Calculated properties

compound & symmetry & system & observed & method & mean atomic volume [Å^3/atom] \\
\hline
B2 CoAl & Pm3̄m, no. 221 & - & - & GGA-PBE & 11.7 \\
Cd₄HgSe₅ & P3m1, no. 156 & - & - & Stillinger-Weber (force field) & 27.8 \\
SiO₂ & C2, no. 5 & under biaxial strain of -1.5% in the (001) plane & unstrained SiO2 (P3121): volume = 12.58 Å³/atom (diffraction) & BKS (force field) & 17.4 \\
TaNb₃O₈ & Cmmm, no. 65 & +1% axial strain in the [001] direction & - & r²SCAN & 11.8 \\
BiRuO₃ & R3m, no. 160 & - & - & GGA-PBE & 13.4 \\
Ge₅S₂Se₃ & C2/m, no. 12 & at 0.5 GPa & - & MACE-MPA-0 (machine-learned potential) & 21.6 \\
M'-YTaO4 & P2/c & - & volume = 12.21 Å³/atom (diffraction) & BLYP & 13.0 \\
Hg₃Zn₃SeTe₅ & P3m1, no. 156 & - & - & Stillinger-Weber (force field) & 29.8 \\